crystal & space group & system & method & result & experiment \\
\hline
Ca$_{2}$TiRh$_{3}$ & R-3m & under biaxial strain of +3.6% in the (11-20) plane & DFT-r2SCAN & unit cell dimension a 5.815 Å; cell length c 12.10 Å; theoretical density 6.348 g/cc; mean nearest-neighbour distance 2.732 Å; minimum first-shell distance around Rh 2.591 Å; maximum first-shell Rh–neighbour separation r$_{max}$ 3.293 Å & - \\
C$_{14}$H$_{10}$Br$_{2}$ & P2$_{1}$/c & - & HSE06+D3 & unit cell dimension a 5.688 Å; b-axis lattice constant 16.70 Å; cell length c 7.184 Å; theoretical density 1.871 g/cc; mean nearest-neighbour distance 1.189 Å; conventional unit cell angle β 118.5 ° & - \\
AgNCO & Cmcm & - & r2SCAN+D3(BJ) & unit cell dimension a 3.610 Å; b-axis lattice constant 10.96 Å; cell length c 5.842 Å; theoretical density 4.306 g/cc; mean nearest-neighbour distance 1.437 Å; minimum first-shell distance around O 1.241 Å & a = 3.88, b = 10.752, c = 5.804 Å (crystal structure redetermination, on the paper's own axes), density = 4.107 g/cm³ (orthorhombic, single crystal, X-ray density, X-ray diffraction) \\
YMnFeSi$_{2}$ & F222 & at 12 GPa & DFT-PBEsol & unit cell dimension a 5.311 Å; b-axis lattice constant 9.757 Å; cell length c 16.02 Å; theoretical density 6.140 g/cc; mean nearest-neighbour distance 2.376 Å; minimum first-shell distance around Fe 2.238 Å & - \\
Ag$_{2}$SnSbSe$_{4}$ & P2/m & under biaxial strain of -3.6% in the (001) plane & DFT-r2SCAN & unit cell dimension a 6.710 Å; b-axis lattice constant 3.909 Å; cell length c 7.255 Å; theoretical density 7.085 g/cc; mean nearest-neighbour distance 2.798 Å; minimum first-shell distance around Se 2.777 Å & - \\
Ta$_{2}$W$_{5}$ & C2/m & - & DFT-r2SCAN & unit cell dimension a 9.624 Å; b-axis lattice constant 4.528 Å; cell length c 5.312 Å; theoretical density 18.48 g/cc; mean nearest-neighbour distance 2.758 Å; conventional unit cell angle β 95.90 ° & - \\
Fe6Co2MnNi & P4mm & P4mm order with 14% unlike pairs & DFT-PBEsol & unit cell dimension a 2.797 Å; cell length c 14.01 Å; theoretical density 8.584 g/cc; mean nearest-neighbour distance 2.417 Å & - \\
C$_{10}$H$_{4}$N$_{2}$S$_{2}$ & P-1 & at 2 GPa & r2SCAN+D3(BJ) & unit cell dimension a 3.571 Å; b-axis lattice constant 7.266 Å; cell length c 7.789 Å; theoretical density 1.804 g/cc; mean nearest-neighbour distance 1.236 Å; minimum first-shell distance around H 1.078 Å & - \\
SrCaAg$_{2}$AsP & P-3m1 & under biaxial strain of +3% in the (0001) plane & DFT-HSE06 & unit cell dimension a 4.580 Å; cell length c 15.77 Å; theoretical density 5.209 g/cc; mean nearest-neighbour distance 2.852 Å; minimum first-shell distance around Sr 3.330 Å; maximum first-shell Sr–neighbour separation r$_{max}$ 3.421 Å & - \\
ScNi$_{2}$Si$_{3}$ & I4/mmm & - & DFT-r2SCAN & unit cell dimension a 3.784 Å; cell length c 23.55 Å; theoretical density 4.859 g/cc; mean nearest-neighbour distance 2.344 Å; minimum first-shell distance around Sc 2.869 Å; maximum first-shell Sc–neighbour separation r$_{max}$ 3.026 Å & - \\
Pb7S5Se2 & R-3m & - & DFT-r2SCAN & unit cell dimension a 4.265 Å; cell length c 73.11 Å; theoretical density 7.649 g/cc; mean nearest-neighbour distance 3.005 Å & - \\
Sr$_{3}$MgO & Pm-3m & - & DFT-r2SCAN & unit cell dimension a 5.311 Å; theoretical density 3.360 g/cc; mean nearest-neighbour distance 2.876 Å & - \\
In$_{3}$Ga$_{3}$NP$_{4}$As & P1 & - & DFT-HSE06 & unit cell dimension a 6.749 Å; b-axis lattice constant 6.788 Å; cell length c 7.529 Å; theoretical density 4.955 g/cc; mean nearest-neighbour distance 2.253 Å; minimum first-shell distance around Ga 1.964 Å & - \\
YNiIn & P-62m & - & DFT-r2SCAN & unit cell dimension a 7.434 Å; cell length c 3.767 Å; theoretical density 7.252 g/cc; mean nearest-neighbour distance 2.788 Å; minimum distance from Ni to any other atom 2.663 Å & a = 7.486, c = 3.784 Å (Fe2P type) \\
HfZrTi$_{6}$Mn$_{4}$ & I4/mmm & at 10 GPa & DFT-r2SCAN & unit cell dimension a 4.187 Å; cell length c 19.72 Å; theoretical density 7.462 g/cc; mean nearest-neighbour distance 2.570 Å; minimum first-shell distance around Mn 2.472 Å; maximum first-shell Mn–neighbour separation r$_{max}$ 2.571 Å & - \\
Ti$_{3}$RuZn$_{2}$ & P4/mmm & +3% [001] uniaxial strain & DFT-r2SCAN & unit cell dimension a 3.073 Å; cell length c 9.609 Å; theoretical density 6.873 g/cc; mean nearest-neighbour distance 2.686 Å; minimum first-shell distance around Ru 2.652 Å; maximum first-shell Ru–neighbour separation r$_{max}$ 2.652 Å & - \\